First-principles data

PBE+D3(BJ) predicts that HfSnS4 in P-3m1 (at 0.5 GPa) has an orientationally averaged effective hole mass (harmonic average) of 0.675 m_0.

GGA-PBEsol predicts that ordered MgS0.875Se0.125 in P3m1 has a formation enthalpy of -1.39 eV per atom.

MACE-MPA-0 (machine-learned potential) gives hafnium germanate in P-42_1m a volume of 11.1 Å3/atom. In experiments on HfGeO4 (I41/a), the volume is 10.34 Å³/atom (diffraction).

r2SCAN meta-GGA predicts that ordered ZnS0.2Te0.8 in R3m has a volume of 26.7 Å3/atom.